{"compound": "S2Sr2Te2Zr", "space_group": "I4/mmm", "method": "HSE06", "calculated energy band gap [eV]": 0.61}
{"compound": "Ca2CdPt2", "space_group": "Immm", "system": "(010)-oriented surface, 11.6 Å slab", "method": "HSE06", "calculated energy band gap [eV]": 0.00}
{"compound": "gamma-As2Rh2Sr", "system": "(100)-oriented surface, 4.0 Å slab", "method": "r2SCAN", "calculated energy band gap [eV]": 0.00}
{"compound": "N5Ti3Zr2", "space_group": "Immm", "system": "(010)-oriented surface, 8.8 Å slab", "method": "HSE06", "calculated energy band gap [eV]": 0.00}
{"compound": "Ag2MgZn6", "space_group": "C2/m", "method": "HSE06", "calculated energy band gap [eV]": 0.00}
{"compound": "NaCl-type BrK", "system": "(001)-oriented surface, 9.8 Å slab", "measured": "bulk BrK (Fm-3m): band gap 7.5 eV", "method": "HSE06", "calculated energy band gap [eV]": 5.48}
{"compound": "Hf2ZrSn2S10", "space_group": "Cm", "system": "sheet, 1 layer", "method": "r2SCAN+rVV10", "calculated energy band gap [eV]": 1.19}
{"compound": "Co5CrGa4", "space_group": "P4/mmm", "system": "(110)-oriented surface, 6.0 Å slab", "method": "PBEsol", "calculated energy band gap [eV]": 0.00}
{"compound": "InS3Sc", "space_group": "P2_1/m", "system": "nanosheet, 1 ML", "method": "r2SCAN+rVV10", "calculated energy band gap [eV]": 2.19}
{"compound": "Ir2Si", "space_group": "Fm-3m", "system": "(311)-oriented surface, 11.8 Å slab", "method": "HSEsol", "calculated energy band gap [eV]": 0.00}
{"compound": "F7RbTl2", "space_group": "Cmmm", "system": "(100)-oriented surface, 6.9 Å slab", "method": "HSE06", "calculated energy band gap [eV]": 4.15}
{"compound": "Cs2CeBr6", "space_group": "P-3m1", "method": "HSE06", "calculated energy band gap [eV]": 2.71}
{"compound": "AgCa2", "space_group": "I4/mcm", "system": "(100)-oriented surface, 14.8 Å slab", "method": "HSE06", "calculated energy band gap [eV]": 0.00}
{"compound": "Ge5S2Se2Te", "space_group": "Cm", "system": "(010)-oriented surface, 3.9 Å slab", "method": "r2SCAN", "calculated energy band gap [eV]": 1.13}
{"compound": "BiMgRb", "space_group": "P4/nmm", "system": "(100)-oriented surface, 9.9 Å slab", "method": "r2SCAN", "calculated energy band gap [eV]": 0.83}
{"compound": "CO2Zr6", "space_group": "P-31m", "system": "(10-10)-oriented surface, 9.7 Å slab", "method": "HSE06", "calculated energy band gap [eV]": 0.00}
{"compound": "Ba3Sr", "space_group": "C2/m", "system": "(100) surface, 12.2 Å film", "method": "PBEsol", "calculated energy band gap [eV]": 0.00}
{"compound": "AsCuMg", "space_group": "P3m1", "system": "(11-20)-oriented surface, 8.2 Å slab", "method": "HSE06", "calculated energy band gap [eV]": 0.58}
{"compound": "HgSSe2Zn2", "space_group": "Cm", "system": "(010)-oriented surface, 4.0 Å slab", "method": "HISS", "calculated energy band gap [eV]": 3.23}
{"compound": "S3SeTaW", "space_group": "Cm", "system": "nanosheet, 1 ML", "method": "HSEsol", "calculated energy band gap [eV]": 0.00}
{"compound": "GaIn2N5Sc2", "space_group": "C2/m", "system": "(110)-oriented surface, 12.1 Å slab", "method": "AM05", "calculated energy band gap [eV]": 0.76}
{"compound": "Cl4Th", "space_group": "I4_1/a", "system": "(101)-oriented surface, 11.5 Å slab", "method": "OFR2", "calculated energy band gap [eV]": 3.99}
{"compound": "AgAsFLa", "system": "thin film exposing the (100) face, film thickness ~8 Å, plane indexed on the ordered lattice, H replacing the outermost F atoms", "method": "r2SCAN", "calculated energy band gap [eV]": 0.00}
{"compound": "CdHg4Se4Te", "space_group": "I-4m2", "system": "(100) surface, 6.6 Å film", "method": "HSE06", "calculated energy band gap [eV]": 1.20}
{"compound": "AlScSe2Te", "space_group": "Imm2", "method": "HSE06", "calculated energy band gap [eV]": 1.34}
{"compound": "Hf2PdSi2", "space_group": "C2/m", "system": "(010)-oriented surface, 7.8 Å slab", "method": "HSE06", "calculated energy band gap [eV]": 0.00}
{"compound": "rocksalt SSr", "system": "(001)-oriented surface, 14.9 Å slab", "measured": "bulk SSr (Fm-3m): band gap 4.1 eV", "method": "HSE06", "calculated energy band gap [eV]": 3.50}
{"compound": "Al6Co2Ni3Pt", "system": "thin film exposing the (100) face, ~12 Å thick ({102} of the parent tetragonal lattice), outermost Co replaced by Cu", "method": "HSE12", "calculated energy band gap [eV]": 0.00}
{"compound": "Pd5Pt", "space_group": "P-6m2", "method": "HSE12s", "calculated energy band gap [eV]": 0.00}
{"compound": "PtAu5", "space_group": "Cmmm", "system": "(010) surface, 6.0 Å film", "method": "HSE06", "calculated energy band gap [eV]": 0.00}
{"compound": "S5SnTeW2", "space_group": "Cm", "method": "MS-PBEl", "calculated energy band gap [eV]": 0.37}
{"compound": "AgTeCl2F4", "space_group": "I4/mmm", "method": "r2SCAN-L", "calculated energy band gap [eV]": 0.00}